Computed values

hcp Li was studied in DFT-PBEsol, where its volume equals 20 Å³/atom. Experiment gives it a volume of 21.34 Å³/atom (78 K, diffraction). Sc2YInO6 [R3] was studied in MACE-MPA-0+D3(BJ) (machine-learned potential), where its volume equals 13 Å³/atom. Within SevenNet-0 (machine-learned potential), BGaAlSb3 [P3m1] is found to have a volume of 25 Å³/atom. Ni was studied in PET-OMat-S (machine-learned potential), where its volume equals 11 Å³/atom. In experiments on it, the volume is 10.94 Å³/atom (diffraction).